Compound & Symmetry & System & measured & Method & Volume [Å³ per atom] \\
\hline
BaNiPb2 & Cmcm & - & - & PBEsol & 27.3 \\
As2Te3 (arsenic telluride) & Pnma & - & As2Te3 (C2/m): volume 28.35 Å³/atom (300 K, diffraction) & CHGNet 0.3.0+D3(BJ) (machine-learned potential) & 27.4 \\
Ge2Si11C & Imm2 & biaxial ε∥ = +0.8%, (100) plane & - & r2SCAN & 19.0 \\
V2Ta3Si4 & P21/c & - & - & r2SCAN+SOC & 14.4 \\
C16H11BrO & P21/c & at a pressure of 0.5 GPa & C16H11BrO (P21/c) at ambient pressure: volume 10.64 Å³/atom (153 K, diffraction) & HSE06+D3 & 10.1 \\
double perovskite Ba2ScNbO6 & Fm-3m & - & - & PBEsol & 13.7 \\
Al4NAs3 & Amm2 & at a pressure of 4 GPa & - & LDA & 17.9 \\
CrB3 & R-3m & - & - & r2SCAN & 7.9 \\
Ti2WHf3 & P4/mmm & - & - & HSEsol & 19.1 \\
CaMgO4 & P21/c & - & - & r2SCAN & 11.1 \\
Sn2PtS3Se3 & P3m1 & biaxial ε∥ = +0.8%, (0001) plane & - & HSE06+D3 & 23.4 \\
δ-tungsten mononitride & P-6m2 & ε_[0001] = +4.5%, uniaxial & unstrained WN (P-6m2): volume 10.23 Å³/atom (diffraction) & PBEsol & 10.3 \\
Mo3C2 & P4/mbm & - & - & PET-MAD-S 1.6 (machine-learned potential) & 10.9 \\
SrCaAg4Ge2S8 & P222 & - & - & r2SCAN & 22.2 \\
TaCu6Al5 & Cmmm & - & - & r2SCAN+rVV10+SOC & 13.3 \\
Ta3Ir2PdGaAlIn & Pm & ε_[001] = -1.5%, uniaxial & - & r2SCAN & 16.1 \\
orthorhombic bismuth sulfide & - & - & volume 25.11 Å³/atom (diffraction) & rev-vdW-DF2 & 24.9 \\
CsKGe2Bi2 & P3m1 & - & - & LDA & 33.8 \\
PbH3BrClF & Pnma & - & - & rVV10 & 20.2 \\
La2AgPtGa4Al8 & I4/mmm & - & - & vdW-DF3-opt1 & 19.1 \\
A15 V3Sn & - & biaxial ε∥ = -0.5%, (111) plane & unstrained V3Sn (Pm-3n): volume 14.99 Å³/atom (diffraction) & CHGNet 0.3.0 (machine-learned potential) & 15.3 \\
Nb10Mo & C2/m & - & - & HSE06 & 17.6 \\
Ti5VRhNi & Pmm2 & - & - & HSE06 & 14.8 \\
PdCu2Ag & P4/mmm & - & - & EAM (force field) & 14.1 \\